| formula | symmetry | system | experimental value | functional | remark | result |
|---|---|---|---|---|---|---|
| tetragonal Tl<sub>2</sub>PdBr<sub>4</sub> | P4/mmm | neutral Br antisite on the Tl site (Br<sub>Tl</sub>), 28-atom cell, from the pure elements | - | PET-OMat-S (machine-learned potential) | - | defect formation energy 2.75 eV |
| Ra<sub>2</sub>AuO<sub>3</sub> | - | film with its surfaces parallel to the (001) planes, about 13 Å thick (on the ordered crystal's own axes), with Ba for the outermost Ra | - | HSE | - | density of states within about 0.2 eV of the Fermi level 0.059 states/eV per atom |
| orthorhombic Tl<sub>3</sub>AgAl<sub>2</sub>F<sub>10</sub> | Pmm2 | - | - | rev-vdW-DF2 | - | mean distance from Ag to its 4 nearest neighbours 2.421 Å |
| Hg3S2Te | Cc | (010) surface, 6.5 Å film | - | HSEsol | - | calculated band gap 1.62 eV |
| Cu5Sb | C2/m | - | - | r²SCAN | - | energy of formation 0.09 eV/atom |
| monoclinic ZrSnPtSe<sub>4</sub>S<sub>2</sub> | Cm | - | - | HSE | - | calculated band gap 1.42 eV |
| Cr5B6 | Cmmm | Ni substituting for Cr (site 2 of 3), 1 in 20 | - | LDA | - | density of states within about 0.4 eV of the Fermi level 0.648 states/eV per atom |
| (110)-oriented tetragonal Mn<sub>2</sub>Fe<sub>3</sub>Pt<sub>2</sub>Ni<sub>3</sub> surface | P4mm | 7.3 Å film | - | r²SCAN | not the ground state | surface energy 1.96 J/m2 |
| ilmenite LiNbO<sub>3</sub> | - | Y replacing Nb (Y<sub>Nb</sub>), 1 in 8 | undoped LiNbO3 (trigonal, R3c): band gap = 4.2 eV (single crystal) | evGW0@r²SCAN | - | calculated widest gap near the Fermi level 6.072 eV; calculated gap between filled and empty levels 6.072 eV |
| (001)-oriented orthorhombic UTcC<sub>2</sub> surface | Pnma | 5.5 Å film | - | PBEsol+SOC | - | calculated band gap 0.00 eV |
| orthorhombic Nb<sub>2</sub>O<sub>5</sub> | Pbam | - | Nb2O5 (C2/c): volume = 11.91 Å³/atom (diffraction) | GGA-PBEsol | - | volume 17.2 Å³/atom |
| Cr3Si-type Mo<sub>3</sub>Si | - | Rh replacing Mo (Rh<sub>Mo</sub>), 1 in 24 | - | r²SCAN | - | density of states within about 0.4 eV of the Fermi level 0.514 states/eV per atom |
| L12 PtNi<sub>3</sub> | Pm-3m | - | - | HSE | - | density of states within about 0.2 eV of the Fermi level 0.429 states/eV per atom; spin polarisation near the Fermi level -41.25 %; largest spin moment on one atom 0.943 μB |
| monoclinic In<sub>3</sub>GaAl<sub>4</sub>P<sub>8</sub> | Pm | - | - | PBEsol+D3(BJ) | - | calculated widest gap near the Fermi level 1.245 eV; calculated gap between filled and empty levels 1.245 eV |
| (0001)-oriented trigonal PtAg surface | P-3m1 | 9.5 Å film | - | GGA-PBEsol | - | work function 4.89 eV |
| CdHg2S2Se | C2 | Sb substituting for Se, 1 in 4 | - | rev-vdW-DF2 | - | calculated widest gap near the Fermi level 0.398 eV; calculated gap between filled and empty levels 0.000 eV |